Simulation summary

Within r2SCAN+D4, AsPH$_{4}$Cl$_{2}$ (space group Cm, monoclinic) is found to have a V/N of 18.2 Å³/atom.
Within DFT (PBE), Lu$_{2}$NiOs$_{3}$ (space group P6$_{3}$/mmc, hexagonal) is found to have a V/N of 17.0 Å³/atom.
Within DFT (PBE), double perovskite La$_{2}$CoTiO$_{6}$ is found to have a V/N of 12.5 Å³/atom.
BaMnF6 (space group R-3m) was studied in DFT (PBE), where its V/N equals 14.5 Å³/atom.
Within r2SCAN meta-GGA, TiVIn$_{2}$ (space group P4/mmm, tetragonal) (without spin polarization) is found to have a V/N of 18.0 Å³/atom.
Within r2SCAN+rVV10, CsZrSe$_{2}$ (space group R$\bar{3}$m, rhombohedral) is found to have a V/N of 27.9 Å³/atom.
Ge$_{2}$O$_{3}$Cl$_{2}$ (space group R$\bar{3}$, rhombohedral) was studied in r2SCAN+D4, where its V/N equals 19.6 Å³/atom.
Within r2SCAN+rVV10, K$_{2}$CuScCl$_{6}$ (space group P2$_{1}$, monoclinic) (without spin polarization) is found to have a V/N of 24.7 Å³/atom.
Li$_{6}$NI$_{2}$Cl (space group I4/m, tetragonal) was studied in r2SCAN meta-GGA, where its V/N equals 18.6 Å³/atom.
Within r2SCAN meta-GGA, Ca$_{2}$Fe$_{2}$Si$_{2}$N (space group C2/m, monoclinic) is found to have a V/N of 16.1 Å³/atom.
Ti$_{5}$SnBS$_{3}$ (space group P6$_{3}$mc, hexagonal) was studied in DFT (PBE), where its V/N equals 15.3 Å³/atom.
Fe2Ga2SiN5 (space group C2) was studied in r2SCAN meta-GGA, where its V/N equals 10.9 Å³/atom.
Within r2SCAN meta-GGA, CuOsO3 (space group C2/m) is found to have a V/N of 14.0 Å³/atom.
Mg$_{3}$Hf$_{2}$Ta$_{2}$S$_{8}$ (space group Cm, monoclinic) was studied in DFT (PBEsol), where its V/N equals 17.1 Å³/atom.
Within HSE06 hybrid DFT, Na$_{2}$CdSe$_{2}$ (space group Iba2, orthorhombic) is found to have a V/N of 27.3 Å³/atom.
BaAgCuTe$_{2}$ (space group P3m1, trigonal) was studied in r2SCAN+rVV10, where its V/N equals 28.9 Å³/atom.
Hf$_{2}$V$_{3}$Ga (space group P6$_{3}$/mmc, hexagonal) (without spin polarization) was studied in r2SCAN meta-GGA, where its V/N equals 16.4 Å³/atom.
GdPt$_{2}$Pb (space group P6$_{3}$/mmc, hexagonal) was studied in r2SCAN meta-GGA, where its V/N equals 21.4 Å³/atom.
K$_{2}$CoO$_{2}$ (space group I4/mmm, tetragonal) was studied in r2SCAN+rVV10, where its V/N equals 19.4 Å³/atom.
Within r2SCAN+U, Cs$_{2}$AgCrCl$_{6}$ (space group R$\bar{3}$m, rhombohedral) is found to have a V/N of 28.0 Å³/atom.
Ni$_{2}$MnO$_{4}$ (space group Cmmm, orthorhombic) was studied in r2SCAN+U, where its V/N equals 10.2 Å³/atom.
SiICl (space group P$\bar{1}$, triclinic) was studied in rev-vdW-DF2, where its V/N equals 31.4 Å³/atom.
Experiment gives BiPO4 (P21/m) a volume of 13.44 Å³/atom (diffraction). Within HSE06 hybrid DFT, high-temperature monoclinic BiPO$_{4}$ is found to have a V/N of 13.9 Å³/atom.
Within r2SCAN+D4, HgIBr (space group Pca2$_{1}$, orthorhombic) is found to have a V/N of 36.7 Å³/atom.
As measured, KAlH4 (I41/a) has a volume of 15.62 Å³/atom (diffraction). KAlH$_{4}$ (space group P3$_{2}$21, trigonal) was studied in r2SCAN meta-GGA, where its V/N equals 20.0 Å³/atom.
Measurements on K3SbSe4 (R3c) find a volume of 31.74 Å³/atom (diffraction). K$_{3}$SbSe$_{4}$ (space group Cmc2$_{1}$, orthorhombic) was studied in DFT (PBE), where its V/N equals 34.2 Å³/atom.
Within r2SCANh, BC$_{8}$N (space group Imm2, orthorhombic) is found to have a V/N of 5.7 Å³/atom.
In the lab, Be2SiO4 (R-3) shows a volume of 8.85 Å³/atom (diffraction). phenakite (Be$_{2}$SiO$_{4}$) was studied in r2SCAN meta-GGA, where its V/N equals 8.8 Å³/atom.
Within r2SCAN meta-GGA, Ru$_{4}$Al$_{3}$B$_{2}$ (space group P4/mmm, tetragonal) is found to have a V/N of 11.7 Å³/atom.
Li5OI3 (space group P4/mmm) was studied in DFT (PBE), where its V/N equals 20.9 Å³/atom.
CuMo$_{2}$Br$_{3}$Cl$_{4}$ (space group P2$_{1}$/m, monoclinic) was studied in r2SCAN meta-GGA, where its V/N equals 28.7 Å³/atom.
Within r2SCAN meta-GGA, Fe$_{12}$Sn$_{3}$Sb (space group P$\bar{6}$m2, hexagonal) is found to have a V/N of 14.2 Å³/atom.